Computed values

Q: What does r²SCAN, of the electrons alone, at long wavelengths give for Hf(SCN)2S (C2/m)?
A: The double refraction is 0.368 and the n is 2.178.

Q: What does r²SCAN, of the electrons alone give for HgNbO3 (C2/m)?
A: The double refraction is 0.330 and the n is 2.134.

Task: estimate the HSE06, of the electrons alone, at long wavelengths result for RbBiO2 (C2/c).
Answer: double refraction 0.291 and n 1.850

Q: What does r²SCAN, of the electrons alone, at long wavelengths give for spinel Lu2CdSe4?
A: The double refraction is 0.000 and the n is 2.556.

Q: What does r²SCAN, of the electrons alone, at long wavelengths give for Rb2PtS2 (Immm)?
A: The double refraction is 0.784 and the n is 2.231.

Q: What does r²SCAN, of the electrons alone, at long wavelengths give for CaSn(BO3)2 (R-3)?
A: The double refraction is 0.120 and the n is 1.760.
In experiments on CaSn(BO3)2 (R-3), the size of the birefringence is 0.118 (nordenskioldine) and the refractive index is 1.66 (nordenskiöldine, at 589 nm, along c).

Q: What does HSE06, of the electrons alone, at long wavelengths give for B2O3-I?
A: The double refraction is 0.008 and the n is 1.600.
As measured, it has a size of the birefringence of 0.033 (hexagonal) and a refractive index of 1.648 (hexagonal, at 589 nm).

Q: What does HSE06, of the electrons alone, at long wavelengths give for Li4(CN2)F2 (C2/m)?
A: The double refraction is 0.240 and the n is 1.515.

Q: What does r²SCAN, of the electrons alone, at long wavelengths give for TaBO4 (I4_1/amd)?
A: The double refraction is 0.002 and the n is 2.185.

Task: estimate the r²SCAN, of the electrons alone, at long wavelengths result for NaI (F-43m).
Answer: double refraction 0.000 and n 1.592
Measurements on NaI (Fm-3m) find a refractive index of 1.7745 (at 589 nm, 298 K).

Q: What does r²SCAN, of the electrons alone, at long wavelengths give for NaBeF3 (C2/c)?
A: The double refraction is 0.006 and the n is 1.352.

Q: What does HSE06, of the electrons alone, at long wavelengths give for NaBCNH3 (P-3m1)?
A: The double refraction is 0.162 and the n is 1.496.

Q: What does r²SCAN, of the electrons alone, at long wavelengths give for TlAuCl4 (I4_1/a)?
A: The double refraction is 0.505 and the n is 2.155.

Task: estimate the r²SCAN, of the electrons alone, at long wavelengths result for Ag2AlBSe4 (I-4).
Answer: double refraction 0.094 and n 2.656

Task: estimate the r²SCAN, of the electrons alone result for rock-salt CuBr.
Answer: double refraction 0.000 and n 2.642
As measured, CuBr (F-43m) has a refractive index of 2.116 (at 589 nm).

Task: estimate the r²SCAN, of the electrons alone result for Mg(ClO2)2 (C2/c).
Answer: double refraction 0.291 and n 1.666

Task: estimate the r²SCAN, of the electrons alone, at long wavelengths result for 3R-WS2 (R3m).
Answer: double refraction 1.307 and n 3.272
When WS2 (P63/mmc) is measured, the size of the birefringence is 1.31 (roughly, optically negative, for light of 1,550 nm, by spectroscopic ellipsometry, on exfoliated multilayer flakes). When WS2 (layered, uniaxial, P63/mmc) is measured, the refractive index is 2.44 (at 1550 nm, along c, spectroscopic ellipsometry).

Q: What does r²SCAN, of the electrons alone, at long wavelengths give for Na2AgAlP2 (Ibam)?
A: The double refraction is 0.525.

Q: What does r²SCAN, of the electrons alone, at long wavelengths give for RbB2F7 (Cm)?
A: The double refraction is 0.010 and the n is 1.312.

Q: What does r²SCAN, of the electrons alone give for Cs2AgCuI4 (P-4m2)?
A: The double refraction is 0.055 and the n is 2.008.

Task: estimate the r²SCAN, of the electrons alone result for Tl2ICl (Fm-3m).
Answer: double refraction 0.000 and n 2.421

Task: estimate the r²SCAN, of the electrons alone, at long wavelengths result for KI2O5F (Pc).
Answer: double refraction 0.170 and n 1.797

Q: What does r²SCAN, of the electrons alone, at long wavelengths give for KAuO2 (Pmmm)?
A: The double refraction is 0.731 and the n is 2.062.

Q: What does r²SCAN, of the electrons alone give for CaInCl3 (R-3)?
A: The double refraction is 0.013 and the n is 1.800.

Task: estimate the r²SCAN, of the electrons alone, at long wavelengths result for TiSiSe4 (C2/m).
Answer: double refraction 1.143 and n 3.190

Task: estimate the r²SCAN, of the electrons alone, at long wavelengths result for RbTaOCl4 (P4).
Answer: double refraction 0.025 and n 1.794

Q: What does r²SCAN, of the electrons alone, at long wavelengths give for LiZnI5 (P1)?
A: The double refraction is 0.680.

Q: What does r²SCAN, of the electrons alone, at long wavelengths give for LiBeF3 (Cc)?
A: The double refraction is 0.011 and the n is 1.313.
As measured, LiBeF3 (phase not stated) has a refractive index of 1.35.

Task: estimate the r²SCAN, of the electrons alone, at long wavelengths result for MgP2O6 (C2/c).
Answer: double refraction 0.037 and n 1.578
In the lab, MgP2O6 (amorphous) shows a refractive index of 1.4974 (at 546.06 nm, melt-quenched glass).

Q: What does r²SCAN, of the electrons alone, at long wavelengths give for Li2BeF4 (Fddd)?
A: The double refraction is 0.005 and the n is 1.380.
Experiment gives Li2BeF4 (rhombohedral, R-3) a size of the birefringence of 0.006 and a refractive index of 1.3.

Task: estimate the r²SCAN, of the electrons alone, at long wavelengths result for KLi2F3 (I4/mmm).
Answer: double refraction 0.001 and n 1.413

Q: What does r²SCAN, of the electrons alone, at long wavelengths give for half-Heusler LiMgBi (F-43m)?
A: The double refraction is 0.000 and the n is 3.120.